[HSE06] MnIr7 (No. 225) (remark: not the ground state): net magnetic moment μ = 0.61 Bohr magnetons per atom
[r²SCAN+rVV10] La2AlNiO6 (No. 12): net magnetic moment μ = 0.10 Bohr magnetons per atom
[r²SCAN+rVV10] MgMnSn (P4/nmm): net magnetic moment μ = 0.00 Bohr magnetons per atom
[WC] Heusler MnCo2Si (No. 225): net magnetic moment μ = 1.25 Bohr magnetons per atom [experimental value: saturation moment per atom = 1.25 μB (Heusler L2_1, low temperature magnetometry)]